Simulation summary

Q: What does PBEsol give for AgCu3V6 in Amm2, no. 38 (-1% biaxial strain parallel to (100))?
A: The average DOS within approximately ±0.2 eV of the Fermi level is 0.770 states/eV per atom, the strain energy Es is 2.685 meV/atom and the average in-plane stress (tensile positive) is -3.460 GPa.

Task: estimate the OFR2 result for W4Cr5 in P-3m1, no. 164.
Answer: average DOS within approximately ±0.2 eV of the Fermi level 0.629 states/eV per atom

Q: What does MACE-MPA-0 (machine-learned potential) give for CsGeO6Br in P312, no. 149?
A: The bulk modulus K is 45 GPa.

Task: estimate the HSE06 result for AgC2N3 in Pnma, no. 62 (P = 2 GPa).
Answer: calculated Eg^dir 5.204 eV

Q: What does HSE06 give for BiSnIn in Pnma, no. 62 (remark: doubtful: it includes the strain energy of another functional's geometry)?
A: The E_f is 0.11 eV per atom.

Task: estimate the r2SCAN+rVV10 result for Al4N3P in R3m, no. 160.
Answer: E_f -1.20 eV per atom

Task: estimate the TASK result for InS in Pnnm (-1.5% uniaxial strain along [100]).
Answer: hole effective mass (harmonic mean over directions) 0.717 m₀

Q: What does PET-MAD-S 1.6 (machine-learned potential) give for BiMg6Ca3Sb2As3 in P31m, no. 157?
A: The E_f is -0.96 eV per atom.

Task: estimate the GW (G₀W₀@HSE06) result for PtTi3S8 in R-3m, no. 166 ((0001) in-plane biaxial strain of +4.5%, no out-of-plane cell relaxation).
Answer: calculated Eg^dir 1.522 eV

Task: estimate the PBEsol result for AuNiZrSi2 in I-4m2, no. 119.
Answer: lowest optical phonon frequency at Γ (imaginary shown as negative) 76.11 cm⁻¹

Task: estimate the rSCAN result for BiSc3Se2 in Immm, no. 71 (remark: doubtful: it includes the strain energy of another functional's geometry).
Answer: E_f -1.44 eV per atom

Q: What does r2SCAN+D3(BJ) give for Bi4PbSrO8 in Cm, no. 8 (at the lattice parameters of BaSrBi4O8)?
A: The CBM effective mass is 0.50 m₀.

Q: What does PBEsol give for AlNb2HfC2 in P6_3/mmc, no. 194?
A: The average DOS within approximately ±0.4 eV of the Fermi level is 0.299 states/eV per atom.

Q: What does PET-OMat-S (machine-learned potential) give for Nb4In3 in I4/mmm?
A: The cell volume per atom is 20.2 Å3/atom.

Q: What does HSE06 give for Ag2CsRbTe2 in P-3m1, no. 164?
A: The calculated Eg^dir is 1.337 eV.

Q: What does r2SCAN give for CoRhNi4Zn2C2 in I4/mmm?
A: The average DOS within approximately ±0.2 eV of the Fermi level is 0.673 states/eV per atom, the isotropic shear modulus μ (Hill approximation) is 84.23 GPa, the Hill Young's modulus EH is 224.4 GPa, the C11 is 312.5 GPa, the C12 is 200.8 GPa and the C13 is 133.3 GPa.

Task: estimate the AM05 result for Ga2Ti in Cmmm, no. 65 (under uniaxial strain of +1.2% in the [010] direction).
Answer: calculated E_gap 0.00 eV

Q: What does CHGNet 0.3.0 (machine-learned potential) give for AgNi3Al4 in P-4m2, no. 115?
A: The cell volume per atom is 13.4 Å3/atom.

Q: What does PBEsol give for NiSn2P3 in Cm?
A: The cell volume per atom is 21.5 Å3/atom.

Q: What does rev-vdW-DF2 give for C10H10At2N2Pd in C2/m, no. 12?
A: The calculated E_gap is 1.32 eV.

Q: What does r2SCAN give for Hg4CdSe3STe in C222_1, no. 20?
A: The lattice parameter a is 6.222 Å, the unit cell dimension b is 30.78 Å, the c lattice constant is 6.222 Å, the ρ is 7.310 g/cc, the average nearest-neighbor distance is 2.637 Å and the shortest Te nearest-neighbour distance is 2.812 Å.

Task: estimate the HSEsol result for SnO in Pmn2_1, no. 31 (+3.6% shear deformation between [001] and [010]).
Answer: calculated E_gap 1.99 eV
Experiment gives unstrained SnO (P4/nmm) a band gap of 0.7 eV.

Q: What does HSE06 give for Al5NiRhRu3 in P4mm, no. 99?
A: The cell volume per atom is 12.9 Å3/atom.

Q: What does SevenNet-0 (machine-learned potential) give for Al5CoIr4 in P4/mmm, no. 123 (+2.4% biaxial strain parallel to (001))?
A: The cell volume per atom is 13.4 Å3/atom.

Q: What does mBEEF give for LTO CuLa2O4?
A: The average DOS within approximately ±0.4 eV of the Fermi level is 0.143 states/eV per atom.

Task: estimate the BEEF-vdW result for Y2Ru3Au in R-3m (on the lattice of Y2Ru3Cu).
Answer: average DOS within approximately ±0.2 eV of the Fermi level 1.120 states/eV per atom

Task: estimate the HSE06+D3(BJ) result for urea phase IV (CH4N2O) (P = 2 GPa).
Answer: cell volume per atom 7.5 Å3/atom

Task: estimate the PBEsol result for NiCe in Cmcm, no. 63 (under uniaxial strain of +1% in the [010] direction).
Answer: calculated E_gap 0.00 eV
When unstrained NiCe (Cmcm) is measured, the band gap is 0 eV (a metal, no gap).

Task: estimate the r2SCAN result for In3P2Sb in I4/mmm, no. 139.
Answer: cell volume per atom 23.4 Å3/atom

Q: What does HSE06 give for Zn6Mg2SeSTe6 in Cm, no. 8 (at the lattice parameters of Cd2Zn6SeSTe6)?
A: The calculated Eg^dir is 2.132 eV.

Q: What does r2SCAN give for Ir6VTi in P-6m2, no. 187 (P = 5 GPa)?
A: The cell volume per atom is 13.8 Å3/atom.

Q: What does MACE-MPA-0 (machine-learned potential) give for In3SrBa2Ge3H3 in R3, no. 146?
A: The bulk modulus K is 37 GPa.